Q: What does SevenNet-l3i5 (machine-learned potential) give for BiPb2TaO6 [Fm-3m]?
A: The wavenumber of the lowest-lying optical phonon at the Brillouin zone centre (negative if imaginary) is -203.5 cm^-1.

Task: estimate the PET-OMAD-S (machine-learned potential) result for HfNi4Sn [F-43m] (-2% (001) biaxial strain).
Answer: E_strained − E_unstrained 7.263 meV per atom and direction-averaged in-plane stress σip (positive for tension) -4.519 GPa

Task: estimate the PW91 result for β′-TaRu.
Answer: cell volume per atom 16 Å³/atom
Experiment gives it a volume of 15.96 Å³/atom (diffraction).

Q: What does vdW-DF-cx give for monoclinic hafnia [P2_1/c] (+1.5% (001) biaxial strain)?
A: The CBM effective mass is 1.32 mₑ.

Q: What does DFT-PBEsol give for ordered KCl0.5Br0.5 [C2/m] (under +4.5% shear between [100] and [010])?
A: The wavenumber of the lowest-lying optical phonon at the Brillouin zone centre (negative if imaginary) is 57.57 cm^-1, the average high-frequency dielectric constant is 2.506 and the long-wavelength refractive index n∞ averaged over polarisation directions is 1.583.

Q: What does HSE06@PBE give for PbSi3C4 [Cm] (at the lattice parameters of SnSi3C4)?
A: The computed band gap is 2.5 eV.

Q: What does DFT-PBEsol give for Ni3Cu3Sn2 [Pmm2]?
A: The density of states within about 0.2 eV of the Fermi energy is 0.551 states/eV per atom.

Task: estimate the vdW-DF-C09 result for RuPt2Te6 [C2/m].
Answer: cell volume per atom 25 Å³/atom

Q: What does DFT-PBEsol give for ScPb2SbO6 [Fm-3m] (+3% biaxial strain in the (001) plane)?
A: The D_calc is 8.149 g/cc, the mean NN distance is 2.175 Å, the minimum first-shell distance around Sb is 1.958 Å, the longest Sb bond length in the first coordination shell is 2.025 Å and the εzz (z normal to the (001) plane) is -1.792 %.

Q: What does PBEsol+SOC give for Zr2AlN MAX phase?
A: The density of states at the Fermi level is 0.388 states/eV per atom.

Task: estimate the PBE+D3(BJ) result for germanium difluoride [Pnma] (-0.75% (001) biaxial strain).
Answer: cell volume per atom 16 Å³/atom
When unstrained GeF2 (P212121) is measured, the volume is 16.73 Å³/atom (diffraction).

Q: What does DFT-PBEsol give for Sb2WO6 [Aea2] (+3% (010) biaxial strain)?
A: The cell volume per atom is 14 Å³/atom.
As measured, unstrained Sb2WO6 (P-1) has a volume of 14.04 Å³/atom (295 K, diffraction).

Q: What does DFT-PBE give for ordered Zr0.5Ti0.5O2 [Cmmm] (remark: without LO-TO splitting)?
A: The highest phonon wavenumber at q = 0 (without LO–TO splitting) is 761 cm^-1.
As measured, Zr0.5Ti0.5O2 (zirconium titanate, Zr/Ti disordered, Pbcn) has a highest zone-centre phonon of 790 cm⁻¹ (powder, Raman spectroscopy).

Task: estimate the DFT (LDA) result for Zr2GeSiO8 [P-4m2] (+1.5% (100) biaxial strain) (remark: doubtful).
Answer: mh* (harmonic average over directions) 2.323 mₑ

Q: What does TPSS give for WIrCoNi [Pmmm]?
A: The cell volume per atom is 13 Å³/atom.

Task: estimate the DFT-PBEsol result for LiLaHfTiO6 [F-43m].
Answer: computed minimum direct band gap 2.284 eV

Task: estimate the DFT-r2SCAN result for Ti2NbVO8 [Cmm2] (under an applied pressure of 12 GPa).
Answer: total magnetic moment per atom 0.2 μB per atom

Task: estimate the SevenNet-l3i5 (machine-learned potential) result for HgZnS2 [Cm] (-0.75% biaxial strain in the (010) plane).
Answer: E_strained − E_unstrained 0.698 meV per atom and direction-averaged in-plane stress σip (positive for tension) -0.632 GPa

Q: What does DFT-r2SCAN give for Ba2ZnTeO6 [Fm-3m] (+2% (001) biaxial strain)?
A: The cell volume per atom is 14 Å³/atom.

Q: What does DFT-PBE give for ordered Ga0.5Al0.5P [R3m] (uniaxial [1-100] strain of +1.5%)?
A: The cell volume per atom is 21 Å³/atom.

Q: What does DFT-PBE give for ordered Sn0.5Si0.5O2 [P-6m2] (at the lattice parameters of TiSiO4)?
A: The mean NN distance is 1.649 Å and the mean distance between the tin site and the 4 closest atoms is 1.863 Å.

Q: What does DFT-r2SCAN give for RbAgS [P4/nmm]?
A: The computed minimum direct band gap is 1.159 eV.

Q: What does PET-OMat-S (machine-learned potential) give for Ir3Co7 [P3m1] (under an applied pressure of 5 GPa)?
A: The cell volume per atom is 12 Å³/atom.

Q: What does PBE+U give for Cs2Co2P2O7 [Imm2]?
A: The heat of formation is -2.1 eV/atom.

Q: What does DFT-PBEsol give for Ca3TiCBi2 [P-6m2] (remark: doubtful: it includes the strain energy of another functional's geometry)?
A: The heat of formation is -0.3 eV/atom.

Task: estimate the MACE-MPA-0 (machine-learned potential) result for In4P3Cl3 [Cm].
Answer: cell volume per atom 26 Å³/atom

Q: What does DFT-PBE give for Sn4GeSeTe4 [R3m] (at 1.5 GPa)?
A: The cell volume per atom is 30 Å³/atom.

Task: estimate the DFT-PBEsol result for Mg4SSeTe2 [Amm2].
Answer: heat of formation -1.0 eV/atom

Q: What does HSEsol give for SbNiO3 [R3]?
A: The computed band gap is 2.5 eV.

Q: What does DFT-PBEsol give for Al7P4As2Sb [P1] (on the lattice of Ga7P4As2Sb) (remark: doubtful)?
A: The CBM effective mass is 0.32 mₑ.

Q: What does PET-OMat-S+D3(BJ) (machine-learned potential) give for CaCu2O2 [I4_1/amd] (-1% (001) biaxial strain)?
A: The cell volume per atom is 13 Å³/atom.

Task: estimate the PBEsol+U result for TiIrO4 [P2_1/c].
Answer: cell volume per atom 11 Å³/atom